{"compound": "NiFe", "space_group": "#129", "system": "-2% (110) biaxial strain", "method": "PBE", "a [angstrom]": 2.510, "unit-cell edge length c [angstrom]": 7.127, "theoretical density [g cm⁻³]": 8.485, "average nearest-neighbour interatomic distance [angstrom]": 2.460, "longest Fe bond length in the first coordination shell [angstrom]": 2.613, "perpendicular strain ε⊥ along the (110) normal [%]": 3.027, "lab value": "unstrained NiFe (tetrataenite, P4/mmm): density = 8.275 g/cm³ (calculated from cell)"}
{"compound": "CaLaFe2O6", "space_group": "#225", "method": "PBE", "remark": "without LO-TO splitting", "highest optical phonon frequency at Γ [cm⁻¹]": 590}
{"compound": "Ti3ZrN4", "space_group": "C2/m", "method": "LDA", "mean atomic volume [Å³/atom]": 9.8}
{"compound": "P", "space_group": "#64", "method": "PBE+D3(BJ)", "a [angstrom]": 3.316, "b [angstrom]": 10.19, "unit-cell edge length c [angstrom]": 4.179, "theoretical density [g cm⁻³]": 2.915, "average nearest-neighbour interatomic distance [angstrom]": 2.223, "lab value": "a = 3.314, b = 10.48, c = 4.375 Å (A17 orthorhombic, 300 K, high-pressure powder XRD, on the paper's own axes), density = 2.69 g/cm³ (orthorhombic black)"}
{"compound": "SnCuO2", "system": "atomically thin sheet", "method": "revPBE+D3(BJ)+U", "remark": "doubtful", "DOS within ~0.2 eV of EF [states/eV per atom]": 0.293}
{"compound": "Ta2NbN3", "space_group": "#8", "system": "+2% (001) biaxial strain", "method": "PBE", "E_strain [meV/atom]": 18.20, "average in-plane stress (tensile positive) [GPa]": 12.67}
{"compound": "Zr2CN", "space_group": "#164", "method": "PBE", "mean atomic volume [Å³/atom]": 12.6}
{"compound": "Ti4InAlN2", "space_group": "P-6m2", "system": "-1.2% biaxial strain in the (11-20) plane", "method": "PBEsol", "a [angstrom]": 2.988, "unit-cell edge length c [angstrom]": 13.56, "theoretical density [g cm⁻³]": 5.667, "average nearest-neighbour interatomic distance [angstrom]": 2.253, "min. Al–1NN distance [angstrom]": 2.789, "longest Al bond length in the first coordination shell [angstrom]": 3.032}
{"compound": "InAl3O6", "space_group": "#148", "method": "PBEsol", "calculated lowest direct bandgap [eV]": 3.746}
{"compound": "TaNb6N7", "space_group": "R-3", "system": "at 6 GPa", "method": "PET-OMat-S (machine-learned potential)", "mean atomic volume [Å³/atom]": 10.8}
{"compound": "HfWO4", "space_group": "#7", "method": "PBEsol", "min. Hf–1NN distance [angstrom]": 2.038, "longest Hf bond length in the first coordination shell [angstrom]": 2.168}
{"compound": "SrLaInO4", "space_group": "I4mm", "method": "PBE", "mean atomic volume [Å³/atom]": 15.7}